Simulation summary

| compound | symmetry | case | observed | theory | remark | result |
|---|---|---|---|---|---|---|
| NbScO4 | P-4m2 | at 8 gigapascals | NbScO4 (P2/c): optical gap 4.8 eV (from a fit with excitons, not a Tauc plot, at room temperature, by diffuse reflectance, on a powder) | PBEsol | - | calculated E_gap 1.80 eV |
| ordered NaAlS0.5Se1.5 | P3m1 | - | - | PBE+D3(BJ) | - | volume 24.3 Å3/atom |
| gamma′-AlNi3 | Pm-3m | at 8 gigapascals | AlNi3 (cubic Cu3Au type (L1_2), Pm-3m) at ambient pressure: ordered moment 0.075 μB (for Ni, magnetisation) | LDA | doubtful: the smearing may have much effect on the result | N(E) within ~0.2 eV of EF 1.100 states/eV per atom; average electron speed at the Fermi level 2.194 10⁵ m/s; maximum spin magnetic moment on a single atom 0.001 μ_B |
| Ag3Ni3Sn2 | P-4m2 | - | - | MACE-MPA-0 (machine-learned potential) | - | arithmetic mean of the Voigt and Reuss shear moduli 24.52 GPa; Young's modulus E in the Hill approximation 68.50 GPa; Hill-averaged Poisson ratio 0.397; vL (polycrystal) 3.861 km s⁻¹; transverse acoustic velocity vT in polycrystalline form 1.596 km s⁻¹; elastic-constant Debye temperature TD 213.8 K |
| ordered Sn0.5Ge0.5 | P3m1 | using the InSn cell parameters | - | rSCAN | doubtful | N(E) within ~0.2 eV of EF 0.484 states/eV per atom; average electron speed at the Fermi level 8.784 10⁵ m/s |
| ordered Hf0.5Ti0.5V2H4 | I-4 | - | - | r2SCAN | - | a-axis lattice constant 5.293 Å; c 7.784 Å; density ρ 6.674 g cm⁻³; avg. NN distance rNN 1.816 Å; d_min(Hf–first shell) 2.017 Å; maximum first-shell Hf–neighbour separation r_max 2.036 Å |
| ordered In2S2.5Se0.5 | C2 | +0.8% (010) biaxial strain | - | SevenNet-0+D3(BJ) (machine-learned potential) | - | volume 22.9 Å3/atom |
| Co2FeAl | Cmmm | - | - | EAM (force field) | - | energy measured from that of the Cmmm ordering with an unlike-pair fraction of 50% 12.88 meV per atom |
| Co2HfPt2 | I4/mmm | - | - | PBEsol | - | net magnetic moment μ 0.64 Bohr magnetons per atom |
| Ag2CuTeS3I | Cm | - | - | PBE+D3 | - | calculated minimum direct band gap 0.809 eV |
| TiHf2S3Se3 | Cm | -0.75% (001) biaxial strain | - | PET-MAD-S 1.6+D3(BJ) (machine-learned potential) | - | volume 22.3 Å3/atom |
| ScB5N6 | P-6m2 | - | - | LAK | - | calculated E_gap 0.00 eV |
| Ni3Co4W | P-4m2 | - | - | PET-OMat-S (machine-learned potential) | - | volume 11.4 Å3/atom |
| ordered GaP0.5As0.5 | P3m1 | - | - | SevenNet-0 (machine-learned potential) | - | lowest optical-branch frequency at the BZ center (negative for an imaginary mode) 51.83 cm^-1 |
| ordered Na0.75Rb0.25F | Cmmm | ordered, space group Imma, 42% unlike pairs | - | PBE+D3 | - | energy relative to the Cmmm ordering -0.036 meV per atom |
| alpha-VSO5 | P4/n | spins ferromagnetic | - | BLYP | - | maximum spin magnetic moment on a single atom 0.673 μ_B |
| ZrSnS2Se2 | - | sheet | - | r2SCAN | - | conduction band minimum below the vacuum level 6.20 eV |
| InBiSb4Te9 | - | atomically thin sheet | - | PBE | doubtful: the k-points may have missed a band edge, or a crossing of bands | ionization potential (IP) 4.80 eV |
| Mg3ZnO4 | Pm-3m | -0.5% uniaxial strain along [110] | - | HSE06@PBE | - | calculated E_gap 4.00 eV |
| PbCdO2 | P4mm | - | - | HSE06 | doubtful: the step to a band edge, which was taken from another method's bands, may not hold here | calculated E_gap 1.19 eV |
| Cr2S3 | R-3 | - | band gap 0.98 eV (powder, UV-Vis absorption) | r2SCAN | - | calculated minimum direct band gap 0.769 eV |
| ordered Sr0.5Ba0.5F2 | P4/mmm | - | - | PBE | doubtful | direction-averaged hole mass mh (harmonic mean) 3.247 m₀ |
| MoS2 | - | sheet | - | PBEsol | - | average in-plane Young's modulus Y2D 134.5 N/m |
| cuprite (Cu2O) | - | - | highest zone-centre phonon 605 cm⁻¹ (cuprite, single crystal, infrared reflectance with Kramers-Kronig transformation) | PBE | without LO-TO splitting | highest Γ-point phonon frequency 618 cm^-1 |